cubic TaNi3 in Pm-3m, No. 221 was studied in r2SCAN, where its volume equals 12.1 Å³ per atom. When TaNi3 (Pmmn) is measured, the volume is 12.34 Å³/atom (diffraction).

Within HSE06, tetragonal MgMnPt4Au2N2 in I4/mmm, No. 139 (remark: not the ground state) is found to have a computed energy band gap of 0.00 eV.

Within LDA, alpha-SrSiO3 in C2/c (+1.2% biaxial strain in the (001) plane) is found to have a computed energy band gap of 4.55 eV.

Within r2SCAN+D3(BJ), Te2P2Se in R-3m is found to have a volume of 24.1 Å³ per atom.